formula	space group	case	experimental value	theory	remark	result
ZnIn2VO6	P1	N substituting for O (site 3 of 6), 1 in 18	-	r2SCAN+D3(BJ)-ATM	doubtful: it includes the strain energy of another functional's geometry	energy of substitution 3.17 eV
Y₃Au₄Ga₂ intermetallic	No. 12	(010)-oriented surface, t_film = 6.8 Å	-	r2SCAN	-	mean distance to the closest neighbouring atom 2.720 Å; geometric slab thickness excluding atomic radii 5.191 Å; minimum interatomic distance 2.592 Å
ZrBi intermetallic	No. 129	(001)-oriented surface, t_film = 18.8 Å	-	SG4	-	average DOS within approximately ±0.2 eV of the Fermi level 0.603 states/eV per atom
CaBi2O4	C2/m	(001) surface, 18.3 Å film	-	r2SCAN+rVV10	-	E_vac − E_VBM 5.83 eV
Zr₂VFe₃ intermetallic	No. 194	-	-	PBEsol	-	incompressibility 167 GPa
TlSnBr3	R3c	Mg substituting for Tl, 1 in 6	-	DD-r2SCANH	doubtful: the moment doesn't fit the electron count, so bands are partly filled on this k-mesh	computed largest energy gap near the Fermi level 1.802 eV; computed E_LUMO − E_HOMO 0.000 eV; total spin magnetic moment of the cell 0.500 Bohr magnetons; max. atomic spin moment m_s 0.072 Bohr magnetons
Ru5Ni2	R-3m	(11-20) surface, 6.6 Å film	-	r2SCAN	-	average DOS within approximately ±0.2 eV of the Fermi level 1.366 states/eV per atom
rock salt HgTe	No. 225	-	HgTe (F-43m): volume = 33.50 Å³/atom (diffraction)	OFR2	-	average volume per atom 27.4 Å^3/atom